Calculated properties

crystal, symmetry, system, theory, remark, result, observed
SnSe, -, "sheet, +4.8% biaxial strain in its plane", DFT-r2SCAN, -, computed band gap 1.8 eV, -
ideal β-cristobalite germanium dioxide, No. 227, -, DFT-HSE06, -, computed band gap 5.2 eV, "GeO2 (rutile, P42/mnm): band gap 4.6 eV"
SiSn, No. 186, +1% biaxial strain parallel to (0001), TPSS, -, lowest optical phonon at the zone centre (negative if imaginary) 43.39 cm⁻¹, -
PbTiO2S, No. 123, at 2.5 gigapascals, PET-OMat-S (machine-learned potential), -, lowest optical phonon at the zone centre (negative if imaginary) -311.5 cm⁻¹, -
Zr2NbN3, No. 65, -, DFT-PBE, -, density of states within about 0.4 eV of the Fermi level 0.415 states/eV per atom, -
Ti3InO6, R3, -, WC, -, density of states within about 0.2 eV of the Fermi level 0.555 states/eV per atom; spin polarisation near the Fermi level 40.97 %; largest spin moment on one atom 0.698 μB, -
TaWMo2Se8, No. 25, "+3.38% shear, axes [100] and [001]", DFT (LDA), doubtful, density of states within about 0.4 eV of the Fermi level 0.271 states/eV per atom, -
CSi5, No. 187, +1% biaxial (0001) strain at constant perpendicular cell length, DFT-r2SCAN, -, mean distance to the nearest neighbour 2.141 Å; shortest distance from Si to its first shell of neighbours 1.931 Å; longest distance from Si to its first shell of neighbours 2.361 Å, -
Ruddlesden-Popper strontium orthostannate, No. 139, +2% biaxial strain parallel to (100), vdW-DF-cx, -, mean electron effective mass 0.35 m_e, -
CsLuS2O8, No. 12, +1% biaxial strain parallel to (100), DFT-PBE, doubtful, hole mass (harmonic mean over directions) 3.572 m_e, -
MoW3Se6Te2, -, "two-dimensional (2D) nanosheet, -1% in-plane uniaxial strain perpendicular to the shortest lattice vector", DFT-r2SCAN, doubtful, ionization energy 4.9 eV, -
TiW, Cmmm, -1.5% uniaxial strain along [010], DFT-r2SCAN, -, lowest optical phonon at the zone centre (negative if imaginary) 149.8 cm⁻¹, -
NbW3CrN5, No. 156, -, PW91, -, net magnetic moment 0.1 μB/atom, -
Al3BN4, No. 6, -, HSE06@PBE, -, computed band gap 5.5 eV, -
cadmium sulfide, No. 186, -, PET-OMat-S (machine-learned potential), -, volume 26 Å³/atom, CdS (F-43m): volume 24.81 Å³/atom (diffraction)
TaVN2, No. 174, +1% biaxial strain parallel to (0001), vdW-DF-cx, -, density of states within about 0.4 eV of the Fermi level 0.236 states/eV per atom, -
tantalum phosphide, No. 225, -, RPBE, -, density of states within about 0.2 eV of the Fermi level 0.699 states/eV per atom, -
MoRu2Ni2Al4, No. 156, -, DFT-r2SCAN, -, density of states within about 0.2 eV of the Fermi level 0.701 states/eV per atom, -
GeSb2Se2Te2, -, "sheet, +1.5% uniaxial strain along a shortest lattice vector", HSE06@PBE, doubtful, electron affinity 5.4 eV, -
Mg3Cd3S4Se2, Cm, +2.25% shear strain between [010] and [001], AM05, -, computed band gap 0.6 eV, -
SnSi5C6, No. 156, -, DFT-PBEsol, -, lattice constant a 3.158 Å; lattice constant c 15.59 Å; density 4.084 g/cm³; mean distance to the nearest neighbour 1.898 Å, -
IrCoPtSi6, P3m1, at 4.5 GPa, DFT-PBE, -, density of states within about 0.2 eV of the Fermi level 0.253 states/eV per atom, -
Ba2LaTaO6, No. 148, +1.5% biaxial strain parallel to (0001), DFT-PBE, -, mean electron effective mass 0.80 m_e, -
Ba2VFeO5, No. 9, -, PBE+U, -, lattice constant a 16.92 Å; lattice constant b 5.905 Å; lattice constant c 5.814 Å; β of the conventional cell 110.1 °, -